Computed values

According to SevenNet-0 (machine-learned potential), SnSi5C6 [C2] has a Hill shear modulus of 110.4 GPa, a VRH-averaged elastic modulus E of 280.2 GPa, a Hill-averaged Poisson ratio of 0.269, a calculated Vickers hardness (empirical relation) of 16.68 GPa, an isotropic aggregate VP of 9.312 km s⁻¹ and a transverse acoustic velocity vT in polycrystalline form of 5.237 km s⁻¹.

At the MACE-MPA-0 (machine-learned potential) level, Ca3Zn2O5 [R-3m] shows a Hill shear modulus of 37.40 GPa, a VRH-averaged elastic modulus E of 102.2 GPa, a stiffness matrix element C11 of 197.2 GPa, a stiffness matrix element C12 of 108.1 GPa, a stiffness matrix element C13 of 76.04 GPa and a stiffness matrix element C33 of 237.1 GPa.

At the MACE-MPA-0 (machine-learned potential) level, Ti₃VSi₄ [Pmmm, orthorhombic] shows a Hill shear modulus of 48.91 GPa and a VRH-averaged elastic modulus E of 131.2 GPa.

According to PET-OMat-S (machine-learned potential), MnRhB₂P₂ [Pm, monoclinic] has a Hill shear modulus of 86.96 GPa, a VRH-averaged elastic modulus E of 226.3 GPa, a Hill-averaged Poisson ratio of 0.301, an isotropic aggregate VP of 7.140 km s⁻¹, a transverse acoustic velocity vT in polycrystalline form of 3.809 km s⁻¹ and an elastic Debye temperature θD of 567.1 K.

At the SevenNet-l3i5+D3(BJ) (machine-learned potential) level, ScCu₂GaO₄ [P3̄m1, trigonal] shows a Hill shear modulus of 46.62 GPa, a VRH-averaged elastic modulus E of 127.1 GPa, a stiffness matrix element C11 of 203.0 GPa, a stiffness matrix element C12 of 86.95 GPa, a stiffness matrix element C13 of 115.4 GPa and a stiffness matrix element C33 of 460.7 GPa.

At the PBEsol level, ordered Ba₀.₅Ca₀.₅ZrO₃ [Fm3̄m, cubic] shows a Hill shear modulus of 94.17 GPa, a VRH-averaged elastic modulus E of 237.3 GPa, a stiffness matrix element C11 of 336.7 GPa, a stiffness matrix element C12 of 78.91 GPa and a stiffness matrix element C44 of 76.18 GPa.

According to PET-MAD-S 1.6 (machine-learned potential), HgPbBi₂ [P3m1, trigonal] has a Hill shear modulus of 6.63 GPa, a VRH-averaged elastic modulus E of 18.70 GPa, a stiffness matrix element C11 of 53.25 GPa, a stiffness matrix element C12 of 34.80 GPa, a stiffness matrix element C13 of 22.05 GPa and a stiffness matrix element C33 of 47.92 GPa.

At the PET-OMat-S (machine-learned potential) level, Ag3Cu3Al2 [Pmm2] shows a Hill shear modulus of 24.96 GPa, a VRH-averaged elastic modulus E of 69.62 GPa, a Hill-averaged Poisson ratio of 0.395, an isotropic aggregate VP of 4.251 km s⁻¹, a transverse acoustic velocity vT in polycrystalline form of 1.772 km s⁻¹ and an elastic Debye temperature θD of 242.8 K.

At the SevenNet-0 (machine-learned potential) level, Co6PtMn [P4/mmm] shows a Hill shear modulus of 53.91 GPa, a VRH-averaged elastic modulus E of 145.9 GPa, a stiffness matrix element C11 of 215.3 GPa, a stiffness matrix element C12 of 155.7 GPa, a stiffness matrix element C13 of 138.6 GPa and a stiffness matrix element C33 of 202.0 GPa.

At the SevenNet-0 (machine-learned potential) level, Sr3HfF10 [Pmmm] shows a Hill shear modulus of 30.83 GPa and a VRH-averaged elastic modulus E of 81.42 GPa.

At the MACE-MPA-0 (machine-learned potential) level, H₂CdSnO₄ [Pm, monoclinic] shows a Hill shear modulus of 51.06 GPa, a VRH-averaged elastic modulus E of 130.2 GPa, a Hill-averaged Poisson ratio of 0.275, an isotropic aggregate VP of 5.315 km s⁻¹, a transverse acoustic velocity vT in polycrystalline form of 2.962 km s⁻¹ and an elastic Debye temperature θD of 447.0 K.

According to rigid-ion Morse (force field), Sn2GeSiO8 [C2/m] has a Hill shear modulus of 120.6 GPa, a VRH-averaged elastic modulus E of 309.3 GPa, a maximum phonon frequency at Γ (simulation cell) of 958.6 cm-1, a relative energy vs. P2/m ordering of 14.14 meV atom⁻¹, a Hill-averaged Poisson ratio of 0.282 and an isotropic aggregate VP of 8.004 km s⁻¹.

According to PBE, CuAu-ordered InGaSb2 [P-4m2] (remark: doubtful) has a Hill shear modulus of 21.42 GPa, a VRH-averaged elastic modulus E of 54.58 GPa, a stiffness matrix element C11 of 69.54 GPa, a stiffness matrix element C12 of 21.06 GPa, a stiffness matrix element C13 of 29.52 GPa and a stiffness matrix element C33 of 62.95 GPa.

At the rigid-ion Morse (force field) level, ZnGe₂O₅ [Cmcm, orthorhombic] shows a Hill shear modulus of 89.54 GPa, a VRH-averaged elastic modulus E of 232.3 GPa, a Hill-averaged Poisson ratio of 0.297, an isotropic aggregate VP of 7.399 km s⁻¹, a transverse acoustic velocity vT in polycrystalline form of 3.973 km s⁻¹ and an elastic Debye temperature θD of 600.6 K.

According to SevenNet-l3i5 (machine-learned potential), HfZr [P-6m2] has a Hill shear modulus of 23.35 GPa, a VRH-averaged elastic modulus E of 64.88 GPa, an energy relative to the CuPt-type phase of -12.95 meV atom⁻¹, a Hill-averaged Poisson ratio of 0.390, an isotropic aggregate VP of 3.644 km s⁻¹ and a transverse acoustic velocity vT in polycrystalline form of 1.549 km s⁻¹.

According to PET-OMAD-S (machine-learned potential), ordered Sn₀.₇₅Si₁.₂₅GeC [P3m1, trigonal] has a Hill shear modulus of 47.13 GPa, a VRH-averaged elastic modulus E of 121.6 GPa, a stiffness matrix element C11 of 145.7 GPa, a stiffness matrix element C12 of 60.46 GPa, a stiffness matrix element C13 of 64.25 GPa and a stiffness matrix element C33 of 214.0 GPa.

At the r2SCAN level, cubic WO₃ shows a Hill shear modulus of 136.0 GPa, a VRH-averaged elastic modulus E of 346.6 GPa, a stiffness matrix element C11 of 663.1 GPa, a stiffness matrix element C12 of 51.76 GPa and a stiffness matrix element C44 of 73.55 GPa.

At the Stillinger-Weber (force field) level, ordered Cd₀.₂Zn₀.₈S [I4̄m2, tetragonal] shows a Hill shear modulus of 26.20 GPa, a VRH-averaged elastic modulus E of 70.43 GPa, a stiffness matrix element C11 of 121.0 GPa, a stiffness matrix element C12 of 49.10 GPa, a stiffness matrix element C13 of 58.21 GPa and a stiffness matrix element C33 of 104.3 GPa.

At the EAM (force field) level, CoAg₂Cu [R3m, rhombohedral] shows a Hill shear modulus of 40.35 GPa, a VRH-averaged elastic modulus E of 109.4 GPa, a stiffness matrix element C11 of 193.0 GPa, a stiffness matrix element C12 of 96.93 GPa, a stiffness matrix element C13 of 86.56 GPa and a stiffness matrix element C33 of 207.9 GPa.

At the PET-OMAD-S (machine-learned potential) level, ordered AlP₀.₈₇₅As₀.₁₂₅ [R3m, rhombohedral] shows a Hill shear modulus of 42.11 GPa, a VRH-averaged elastic modulus E of 107.7 GPa, a stiffness matrix element C11 of 145.3 GPa, a stiffness matrix element C12 of 53.28 GPa, a stiffness matrix element C13 of 44.15 GPa and a stiffness matrix element C33 of 154.5 GPa.

At the SevenNet-0 (machine-learned potential) level, SrTiO₃ [Pm3̄m, cubic] (using the SrFeO₃ cell parameters) shows a Hill shear modulus of 104.0 GPa, a VRH-averaged elastic modulus E of 262.7 GPa, a stiffness matrix element C11 of 332.2 GPa, a stiffness matrix element C12 of 111.2 GPa, a stiffness matrix element C44 of 99.87 GPa and a Hill-averaged Poisson ratio of 0.263. Experimentally, unstrained SrTiO3 (Pm-3m) has a shear modulus of 115 GPa, a Young's modulus of 285 GPa, a C12 of 102.7 GPa (single crystal, 300 K) and a Poisson's ratio of 0.237. Experimentally, unstrained SrTiO3 (cubic, Pm-3m) has a C11 of 316 GPa (single crystal, 298 K, adiabatic) and a C44 of 127 GPa.

According to MACE-MPA-0 (machine-learned potential), PtCoGeSi [Pmc2₁, orthorhombic] has a Hill shear modulus of 75.58 GPa and a VRH-averaged elastic modulus E of 198.2 GPa.

According to MACE-MPA-0 (machine-learned potential), ordered CsTa₀.₅Nb₀.₅O₃ [Fm3̄m, cubic] has a Hill shear modulus of 106.4 GPa, a VRH-averaged elastic modulus E of 263.1 GPa, a stiffness matrix element C11 of 310.5 GPa, a stiffness matrix element C12 of 94.13 GPa, a stiffness matrix element C44 of 105.3 GPa and a Hill-averaged Poisson ratio of 0.236.

According to PET-MAD-S 1.6+D3(BJ) (machine-learned potential), ordered In₀.₅Ga₀.₅S₀.₅Se₀.₅ [P6̄m2, hexagonal] has a Hill shear modulus of 18.42 GPa, a VRH-averaged elastic modulus E of 46.47 GPa, a stiffness matrix element C11 of 87.91 GPa, a stiffness matrix element C12 of 28.27 GPa, a stiffness matrix element C13 of 12.99 GPa and a stiffness matrix element C33 of 38.11 GPa.

According to PBE, ordered Hg₀.₅Mg₀.₅Se₀.₅Te₀.₅ [R3m, rhombohedral] has a Hill shear modulus of 13.68 GPa, a VRH-averaged elastic modulus E of 36.59 GPa, a stiffness matrix element C11 of 62.95 GPa, a stiffness matrix element C12 of 30.01 GPa and a stiffness matrix element C13 of 23.45 GPa.

According to SevenNet-0+D3(BJ) (machine-learned potential), ordered Sn₀.₅Si₀.₅O₂ [P2, monoclinic] has a Hill shear modulus of 13.66 GPa, a VRH-averaged elastic modulus E of 34.51 GPa, a Hill-averaged Poisson ratio of 0.263, an isotropic aggregate VP of 3.280 km s⁻¹, a transverse acoustic velocity vT in polycrystalline form of 1.860 km s⁻¹ and an elastic Debye temperature θD of 250.9 K.

At the PET-OMat-S (machine-learned potential) level, ordered In₀.₅Al₀.₅Sb [P4̄m2, tetragonal] shows a Hill shear modulus of 22.35 GPa, a VRH-averaged elastic modulus E of 57.14 GPa, a stiffness matrix element C11 of 77.47 GPa, a stiffness matrix element C12 of 19.13 GPa, a stiffness matrix element C13 of 33.09 GPa and a stiffness matrix element C33 of 61.20 GPa.

According to SevenNet-0 (machine-learned potential), Ti₂CoPtSi₂ [P2₁/m, monoclinic] has a Hill shear modulus of 46.13 GPa and a VRH-averaged elastic modulus E of 127.5 GPa.

According to r2SCAN, antiperovskite Sc3InC [Pm-3m] has a Hill shear modulus of 88.59 GPa, a VRH-averaged elastic modulus E of 206.8 GPa, a stiffness matrix element C11 of 225.4 GPa, a stiffness matrix element C12 of 42.46 GPa, a stiffness matrix element C44 of 86.70 GPa and a Hill-averaged Poisson ratio of 0.167.

According to r2SCAN, CaPbSn2O6 [P4/mmm] has a Hill shear modulus of 93.28 GPa, a VRH-averaged elastic modulus E of 236.8 GPa, a stiffness matrix element C11 of 320.6 GPa, a stiffness matrix element C12 of 97.60 GPa and a stiffness matrix element C13 of 96.03 GPa.

According to SevenNet-l3i5 (machine-learned potential), MnCoPd₃Cu₃ [Pmm2, orthorhombic] has a Hill shear modulus of 43.95 GPa, a VRH-averaged elastic modulus E of 119.3 GPa, a Hill-averaged Poisson ratio of 0.357, an isotropic aggregate VP of 4.567 km s⁻¹, a transverse acoustic velocity vT in polycrystalline form of 2.153 km s⁻¹ and an elastic Debye temperature θD of 301.8 K.

According to SevenNet-l3i5 (machine-learned potential), NaLiTa2O6 [R3] has a Hill shear modulus of 34.59 GPa, a VRH-averaged elastic modulus E of 90.87 GPa, a stiffness matrix element C11 of 209.8 GPa, a stiffness matrix element C12 of 112.1 GPa, a stiffness matrix element C13 of 26.44 GPa and a stiffness matrix element C33 of 89.11 GPa.